DFT results

Compound	Space group	Case	Theory	Remark	Result	experiment
BiSbSe2Te	P-1, no. 2	iodine substituting for selenium (I_Se) (next to 2 Bi and 1 Sb), on 1 of 12 sublattice sites	rVV10	-	computed widest gap near the Fermi level 0.387 eV; computed gap between filled and empty levels 0.000 eV	undoped BiSbSe2Te (alloy, R-3m): band gap = 0.26 eV (5 K, onset of infrared transmittance)
Na2YScSe4	P2/m	S substituting for Se (next to 3 Na, 2 Sc and 1 Y), 6.25% S	r2SCAN meta-GGA	-	computed widest gap near the Fermi level 1.885 eV; computed gap between filled and empty levels 1.885 eV	-
Nb3In	Pm-3n, no. 223	titanium substituting for niobium (Ti_Nb), on 1 of 24 sublattice sites	PET-OMAD-S (machine-learned potential)	-	substitution energy -0.23 eV	-
Mg2PdNi	P4/mmm, no. 123	-	PBEsol+SOC	-	density of states within about 0.4 eV of the Fermi level 0.365 states/eV per atom	-
Sr3SeTe2(100)	Immm, no. 71	9.1-Å-thick slab	HSEsol	-	computed smallest direct gap 2.571 eV	-
ordered AgAlS1.5Te0.5	C2, no. 5	arsenic substituting for sulfur (As_S) (site 1 of 2), on 1 of 12 sublattice sites	MACE-MPA-0 (machine-learned potential)	-	substitution energy 1.69 eV	-
Ti2CuAl4	R3m, no. 160	-	HSE06 hybrid DFT	doubtful: it includes the strain energy of another functional's geometry	energy of formation -0.09 eV per atom	-
ZrV4Mo	F-43m, no. 216	neutral missing vanadium atom (Va_V), 24-atom simulation cell	r2SCAN meta-GGA	doubtful: the result may have an error that comes from the set-up or the analysis	mean outward shift of the defect site's first shell of neighbours -0.145 Å	-